Ni2GaBi (Pmc21), -2.4% uniaxial strain along [001] by DFT-LDA => density of states N(E) averaged over approximately E_F ± 0.2 eV 0.349 states/eV per atom, strain energy 2.106 meV/atom, stress along the uniaxial loading direction (positive for tension) -1.685 GPa
hexagonal TaSe2 (tantalum selenide) (P6_3/mmc), on the lattice of TaS2 by PBE+D3(BJ) => density of states N(E) averaged over approximately E_F ± 0.2 eV 0.825 states/eV per atom
orthorhombic HgB2CSi (Pmn2_1) by GGA-PBEsol => density of states N(E) averaged over approximately E_F ± 0.2 eV 0.116 states/eV per atom
Cu3GeSe4, sheet, on the lattice of Sn3GeSe4 by GGA-PBE => density of states N(E) averaged over approximately E_F ± 0.2 eV 0.527 states/eV per atom
monoclinic FeCo2NiB2 (iron cobalt nickel boride) (Cm) by GGA-PBEsol => density of states N(E) averaged over approximately E_F ± 0.2 eV 1.085 states/eV per atom, spin polarisation of the electronic states near the Fermi level -48.78 %, maximum site-projected spin moment 2.041 μB
orthorhombic Cu-Sn compound CuSn4 (Ccce) by GGA-PBE (remark: doubtful) => density of states N(E) averaged over approximately E_F ± 0.2 eV 0.429 states/eV per atom
tetragonal Sc-Nb-Sn compound ScNbSn4 (I422), +1.5% biaxial strain in the (110) plane, other dimensions held by optB88-vdW => density of states N(E) averaged over approximately E_F ± 0.2 eV 0.733 states/eV per atom
trigonal NbMoSe3Te (P3m1) by MS2 => density of states N(E) averaged over approximately E_F ± 0.2 eV 0.570 states/eV per atom
hexagonal WPtS4 (tungsten platinum sulfide) (P-6m2), at 1.5 GPa by r²SCAN => density of states N(E) averaged over approximately E_F ± 0.2 eV 0.498 states/eV per atom
Pd (Fm-3m), at 5 GPa by GGA-PBEsol => density of states N(E) averaged over approximately E_F ± 0.2 eV 2.070 states/eV per atom, mean Fermi speed 3.084 10⁵ m/s, polarization-averaged intraband plasma energy 7.649 eV, mean ρ_0 × λ over crystal directions 3.981 10⁻¹⁶ Ω m²; vs experimental value: Pd (Fm-3m) at ambient pressure: plasma energy 5.67 eV (from infrared Drude fit, optical)
Mn2AlB2 MAB phase (Cmmm) by GGA-PBEsol => density of states N(E) averaged over approximately E_F ± 0.2 eV 0.548 states/eV per atom, spin polarisation of the electronic states near the Fermi level 30.57 %, maximum site-projected spin moment 0.412 μB; vs experimental value: ordered moment 0.71 μB (for Mn, 1.6 K, neutron powder diffraction)
rutile-type PdF2 (P42/mnm) by WC => density of states N(E) averaged over approximately E_F ± 0.2 eV 0.769 states/eV per atom